Calculated properties

CsFeO4Si in P63, no. 173 by r²SCAN+U+rVV10 => mass per unit volume 3.94 g cm⁻³, decomposition energy (negative if stable) 13 meV/atom
FeVO4 in P21/c by r²SCAN+U => bulk elastic modulus 48 GPa; vs lab value: FeVO4 (P2/c): bulk modulus 174 GPa (high-pressure powder XRD)
tetragonal YOCl in P4/nmm by r2SCAN => mass per unit volume 4.59 g cm⁻³, decomposition energy (negative if stable) 17 meV/atom, cohesive energy per atom 6.18 eV atom⁻¹
InNaO6Pd2 in Cmcm, no. 63 by r2SCAN => calculated bandgap 1.68 eV
rutile-type vanadium difluoride by r2SCAN => enthalpy of formation -3.04 eV atom⁻¹
La5IrPb3 in P63/mcm by r2SCAN => enthalpy of formation -0.83 eV atom⁻¹
barium lithium fluoride in Pm-3m, no. 221 by HSE06 => volume per atom 12.8 Å³/atom
scheelite-type lutetium vanadate by r2SCAN => volume per atom 11.3 Å³/atom; vs lab value: LuVO4 (I41/amd): volume 12.80 Å³/atom (298 K, diffraction)
Nd3NbO7 in Cmcm by HSE06 => enthalpy of formation -3.35 eV atom⁻¹
Cl2CuRb in C2/c, no. 15 by HSE06, on r²SCAN+rVV10's cells => HSE06 band gap pressure coefficient 97 meV per GPa, HSE06 bandgap deformation potential dE_g/dlnV -2.07 eV
ordered K0.5Na2.5NbO4 in P1, no. 1 by r2SCAN => volume per atom 16.6 Å³/atom
Ni12Si7 in R-3m by PBE => enthalpy of formation -0.29 eV atom⁻¹
Cu2InY2 in P4/mbm, no. 127, element: H by r2SCAN => average binding energy per inserted H atom 0.69 eV
Mn5O24S6 in P-1, no. 2 by r2SCAN => mass per unit volume 3.14 g cm⁻³, cohesive energy per atom 4.57 eV atom⁻¹
beta-indium monochloride by PBE => mass per unit volume 3.98 g cm⁻³, decomposition energy (negative if stable) -23 meV/atom, cohesive energy per atom 2.74 eV atom⁻¹; vs lab value: density 4.18 g/cm³ (red, 298 K); InCl (P213): cohesive energy 2.95 eV per atom
AsAuRa2 in Fm-3m, no. 225 by r2SCAN => net magnetic moment μ 0.00 μB per atom
angelellite (Fe4O3(AsO4)2) in P-1 by r²SCAN+U => largest local moment 3.79 Bohr magnetons, magnetisation μ0M 0.00 T, E(lowest non-FM order) − E(FM) -213 meV per magnetic atom; vs lab value: ordered moment 4.37 μB (for Fe, neutron powder diffraction)
SrCaSn in P-62m by PBE => volume per atom 35.5 Å³/atom; vs lab value: SrCaSn (Pnma): volume 35.12 Å³/atom (diffraction)
manganese tetraboride in Pnnm, no. 58 by r2SCAN => largest local moment 0.73 Bohr magnetons, magnetisation μ0M 0.00 T, absolute spin polarisation at the Fermi level 0.0 %
MgCl2·6H2O in C2/m, no. 12 by r²SCAN+D3 => volume per atom 9.7 Å³/atom; vs lab value: volume 10.11 Å³/atom (diffraction)
Mo2S6Si in Aem2, no. 39 by r²SCAN+rVV10 => mass per unit volume 3.34 g cm⁻³, decomposition energy (negative if stable) 29 meV/atom, cohesive energy per atom 4.80 eV atom⁻¹
zincblende Ge0.5Si0.5 by r²SCAN, with faces that PET-OMat relaxed and DFT didn't => formation energy of a 5 nm nanoparticle (slabs relaxed with an MLIP only) 0.202 eV atom⁻¹
type-d potassium trifluorocuprate(II) by PBE => net magnetic moment μ 0.00 μB per atom
ordered Sr0.5Ca0.5HfO3 in Pmn21, no. 31 by r2SCAN => enthalpy of formation -3.64 eV atom⁻¹
MoS4Ta in Pm, no. 6 by r²SCAN+rVV10 => net magnetic moment μ 0.00 μB per atom
C2N2Se3 in Pnma by r²SCAN+D4 => calculated bandgap 2.16 eV
O8V7 in C2/m, no. 12 by r²SCAN+U => net magnetic moment μ 0.00 μB per atom
barium hexafluorohafnate in Cmme, no. 67 by HSE06 => calculated bandgap 9.53 eV
Ba2Ta4O11 in Pm by PBE => net magnetic moment μ 0.00 μB per atom
CLu4O2Se2 in R-3m, no. 166 by rev-vdW-DF2 => volume per atom 17.3 Å³/atom
Ge3Hg6S11 in P1, no. 1 by r2SCAN => enthalpy of formation -0.25 eV atom⁻¹
strontium tungsten oxide in I-42m, no. 121 by r2SCAN => net magnetic moment μ 0.00 μB per atom